Simulation summary

hexagonal CGaNbSc (P-6m2) by r2SCAN -> calculated energy band gap 0.00 eV
orthorhombic Ru<sub>3</sub>Ta<sub>4</sub>V (Pmmm) by r2SCAN -> calculated energy band gap 0.00 eV
cubic Al<sub>5</sub>LiS<sub>8</sub> (F-43m) by HSE06 -> calculated energy band gap 3.15 eV
monoclinic AsBa<sub>2</sub>Te<sub>4</sub> (P2<sub>1</sub>/m) by HSE06 -> calculated energy band gap 0.00 eV
tetragonal PdRh<sub>8</sub> (I4/mmm) by r2SCAN -> calculated energy band gap 0.00 eV
monoclinic CFN<sub>2</sub>Y (P2<sub>1</sub>/m) by HSE06 -> calculated energy band gap 4.56 eV
orthorhombic P<sub>3</sub>Sr<sub>2</sub> (Pnna) by HSE06 -> calculated energy band gap 0.00 eV
trigonal O<sub>6</sub>TaTeTl (P312) by r2SCAN -> calculated energy band gap 1.73 eV
L21 Ag<sub>2</sub>InTm by r2SCAN (remark: 4f levels left out) -> calculated energy band gap 0.00 eV
hexagonal MoSe<sub>4</sub>W (P-6m2) by GW (G0W0 from r2SCAN) -> calculated energy band gap 1.34 eV; vs measured: Mo0.5W0.5Se2 (monolayer, P63/mmc): optical gap 1.57 eV (monolayer, 300 K, photoluminescence)
orthorhombic Fr<sub>2</sub>HfS<sub>3</sub> (Cmcm) by HSE06 -> calculated energy band gap 2.99 eV
rhombohedral Bi<sub>3</sub>MnS<sub>8</sub>Tl<sub>4</sub> (R-3m) by HSE06 -> calculated energy band gap 0.00 eV
triclinic Ag<sub>2</sub>BaBr<sub>8</sub>Zr (P-1) by r2SCAN+rVV10 -> calculated energy band gap 1.90 eV
Nb2VSe2S4 (P3m1) by HSE06 -> calculated energy band gap 0.00 eV
SrCu4Bi (F-43m) by r2SCAN -> calculated energy band gap 0.00 eV
orthorhombic In<sub>3</sub>Sn<sub>2</sub> (Immm) by r2SCAN -> calculated energy band gap 0.00 eV
orthorhombic BaF<sub>22</sub>Sb<sub>2</sub>Xe<sub>5</sub> (Fmmm) by HSE06 -> calculated energy band gap 4.71 eV
metascolecite (CaAl<sub>2</sub>Si<sub>3</sub>O<sub>10</sub>·2H<sub>2</sub>O) by HSE06 -> calculated energy band gap 6.78 eV
monoclinic Cl<sub>6</sub>Cs<sub>2</sub>KPu (P2<sub>1</sub>/c) by HSE06 -> calculated energy band gap 3.77 eV
rhombohedral Cl<sub>6</sub>Na<sub>2</sub>Pb (R-3) by HSE06 -> calculated energy band gap 2.91 eV
tetragonal FI<sub>4</sub>Pa (I4/m) by HSE06 -> calculated energy band gap 2.36 eV
C21H16OS (P-1) by HSE06 -> calculated energy band gap 3.48 eV
spinel Mg<sub>2</sub>O<sub>4</sub>Si by GW (G0W0 from r2SCAN) -> calculated energy band gap 8.64 eV; vs measured: Mg2O4Si (Pnma): optical gap 8.4 eV (optical absorption and reflectivity)
cubic LaPd<sub>3</sub>Se<sub>4</sub> (Pm-3n) by HSE06 -> calculated energy band gap 0.00 eV